In the lab, Ge (Fd-3m) shows a shear modulus of 53 GPa, a Young's modulus of 133 GPa (single crystal, 298 K, whisker, along its axis), a C11 of 128.9 GPa (single crystal, 300 K), a C12 of 48 GPa (cubic, single crystal, 298 K) and a C44 of 68.3 GPa (single crystal, 300 K). Within DFT (LDA), diamond-cubic Ge in Fd-3m is found to have a polycrystalline shear modulus in the Voigt-Reuss-Hill approximation of 55.19 GPa, a Young's modulus E in the Hill approximation of 132.2 GPa, a c11 of 127.8 GPa, a c12 of 45.31 GPa and a c44 of 67.10 GPa.
Cu₂InScO₄ in P3̄m1, No. 164 was studied in DFT-PBE, where its polycrystalline shear modulus in the Voigt-Reuss-Hill approximation equals 40.89 GPa, its Young's modulus E in the Hill approximation equals 110.9 GPa, its c11 equals 182.8 GPa, its c12 equals 66.88 GPa and its c13 equals 94.74 GPa.
Within GFN1-xTB (tight binding), Ti₃CN₂ in C2/m, No. 12 (C2/m ordered phase) is found to have a polycrystalline shear modulus in the Voigt-Reuss-Hill approximation of 116.3 GPa, a Young's modulus E in the Hill approximation of 301.4 GPa, a max. Γ phonon freq. (computed cell) of 553.3 cm^-1, an energy relative to the C2/c ordering of 2.522 meV/atom, a Poisson's ratio (Hill) of 0.296 and a v_L (polycrystal) of 8.625 km/s.
Within DFT-PBEsol, delafossite CuInO2 in R-3m is found to have a polycrystalline shear modulus in the Voigt-Reuss-Hill approximation of 36.78 GPa, a Young's modulus E in the Hill approximation of 101.2 GPa, a c11 of 179.1 GPa, a c12 of 79.13 GPa and a c13 of 108.8 GPa.
Within DFT-PBEsol, LiInTe2 in Fd-3m is found to have a polycrystalline shear modulus in the Voigt-Reuss-Hill approximation of 20.96 GPa, a Young's modulus E in the Hill approximation of 52.71 GPa, an energy relative to the R3̄m ordering of 0.522 meV/atom, a Poisson's ratio (Hill) of 0.257, a v_L (polycrystal) of 3.274 km/s and a transverse elastic wave velocity in the polycrystal of 1.872 km/s.
Within DFT (LDA), GeSi7 in Pmm2 is found to have a polycrystalline shear modulus in the Voigt-Reuss-Hill approximation of 65.09 GPa, a Young's modulus E in the Hill approximation of 158.7 GPa, a Poisson's ratio (Hill) of 0.219, an empirically estimated Vickers hardness of 9.829 GPa and a v_L (polycrystal) of 8.011 km/s.
Within Stillinger-Weber (force field), Zn5HgTe6 in P3m1 is found to have a polycrystalline shear modulus in the Voigt-Reuss-Hill approximation of 18.91 GPa, a Young's modulus E in the Hill approximation of 50.34 GPa, a c11 of 78.22 GPa, a c12 of 38.12 GPa, a c13 of 34.63 GPa and a c33 of 76.96 GPa.
Within PET-OMat-S (machine-learned potential), TaTiWC₃ in I4mm, No. 107 is found to have a polycrystalline shear modulus in the Voigt-Reuss-Hill approximation of 176.1 GPa, a Young's modulus E in the Hill approximation of 445.8 GPa, a c11 of 552.2 GPa, a c12 of 236.8 GPa, a c13 of 170.4 GPa and a c33 of 595.5 GPa.